First-principles data

- rhombohedral BaCo2AsPO8 in R3, -3% (0001) biaxial strain: DFT (LDA) net magnetic moment μ 0.46 μB/atom
- cubic Cs2MoHgF6 (cesium molybdenum mercury fluoride) in Fm-3m: DFT (LDA) net magnetic moment μ 0.20 μB/atom
- Ge2WCrTe6, 2D sheet: rSCAN net magnetic moment μ 0.58 μB/atom
- 1T-CrSe2, +1.5% (0001) biaxial strain: DFT-r2SCAN net magnetic moment μ 0.77 μB/atom
- LiFeS2 in P-3m1, +3.6% shear strain between [0001] and [1-100]: DFT-PBE net magnetic moment μ 0.25 μB/atom
- La4Mn3FeSi4 in Pmm2, -1.5% biaxial strain in the (001) plane: DFT-PBEsol net magnetic moment μ 0.46 μB/atom
- L12 FeNi3 in Pm-3m, -1% (001) biaxial strain: DFT-PBEsol net magnetic moment μ 1.16 μB/atom [expt.: unstrained FeNi3 (Cu3Au type, Pm-3m): saturation moment per atom = 1.2 μB (ordered, approximate)]
- trigonal intermetallic Co2Pd in P-3m1, [0001] axis strained uniaxially by +0.75%: DFT (LDA) net magnetic moment μ 1.24 μB/atom
- tetragonal PbMn2GeO6 in P4mm: rev-vdW-DF2 net magnetic moment μ 0.60 μB/atom
- cubic Li5V4O8 (lithium vanadium oxide) in F-43m: DFT-PBE (remark: not the ground state) net magnetic moment μ 0.53 μB/atom
- MgZn2-type ScFe2, spin-polarized, FM: DFT-r2SCAN net magnetic moment μ 1.05 μB/atom [expt.: ScFe2 (P63/mmc): net moment = 0.773 μB/atom (at 4 K, from magnetisation isotherms, on a powder)]
- cubic VFe3N (vanadium iron nitride) in Pm-3m: DFT-PBEsol (remark: doubtful) net magnetic moment μ 0.43 μB/atom
- monoclinic Rb3LiMnO4 (rubidium lithium manganese oxide) in C2/c: DFT-r2SCAN net magnetic moment μ 0.33 μB/atom
- cubic CdNi2O4 (cadmium nickel oxide) in Fd-3m: BLYP net magnetic moment μ 0.29 μB/atom
- B2 MnAu, +1.5% (111) biaxial strain: AM05 net magnetic moment μ 0.00 μB/atom
- tetragonal PrBiTe2Cl2 in P4mm: DFT (LDA) net magnetic moment μ 0.33 μB/atom
- rhombohedral intermetallic FeAg in R-3m, +0.8% (10-10) biaxial strain: WC net magnetic moment μ 1.42 μB/atom
- Mn3O4 in Fdd2, -0.8% uniaxial strain along [001]: DFT-PBEsol net magnetic moment μ 0.00 μB/atom [expt.: unstrained Mn3O4 (I41/amd): saturation moment per atom = 0.267 μB (in a field of 10 kOe)]
- tetragonal HfCrC2 (hafnium chromium carbide) in P4/mmm: revTPSS (remark: not the ground state) net magnetic moment μ 0.42 μB/atom
- FeNiO2 in C2/m, -1% uniaxial strain along [010]: DFT-PBEsol net magnetic moment μ 0.00 μB/atom
- cubic ordered Ta0.5Nb0.5Co2 in F-43m, spin-polarized, FM: DFT-PBE net magnetic moment μ 0.09 μB/atom
- Na5CoSO2 in P4/mmm, -1.5% biaxial strain in the (001) plane: DFT-PBE net magnetic moment μ 0.22 μB/atom
- cubic intermetallic Fe4Co3Pt in Im-3m: DFT (LDA) net magnetic moment μ 2.05 μB/atom
- orthorhombic MnTiO2Br2 in Pmm2, +1% (001) biaxial strain: rev-vdW-DF2 net magnetic moment μ 0.83 μB/atom
- CaPdCoSb2 in I-4m2, on the lattice of CaPdCoAs2: optB88-vdW net magnetic moment μ 0.00 μB/atom
- Ti3VO8 in C2/m, +0.75% biaxial strain in the (100) plane: PW91+U net magnetic moment μ 0.08 μB/atom
- orthorhombic MnNiGe in Pnma, [010] axis strained uniaxially by +1.2%: DFT-PBE net magnetic moment μ 1.00 μB/atom
- monoclinic CdMnTe2 (cadmium manganese telluride) in Pm: rSCAN net magnetic moment μ 0.00 μB/atom
- trigonal AgHgVF6 (silver mercury vanadium fluoride) in P-31c: DFT-r2SCAN net magnetic moment μ 0.22 μB/atom
- orthorhombic RbMnGaF6 (rubidium manganese gallium fluoride) in Imma: PBE+U net magnetic moment μ 0.00 μB/atom
- cubic intermetallic HfRuCoNi in F-43m, in the TiRuCoNi lattice: PBE+rVV10L net magnetic moment μ 0.64 μB/atom
- tetragonal Bi2RuVO6 (bismuth ruthenium vanadium oxide) in P4/mmm, under an applied pressure of 4 GPa: PBEsol+U+D3(BJ) (remark: doubtful) net magnetic moment μ 0.07 μB/atom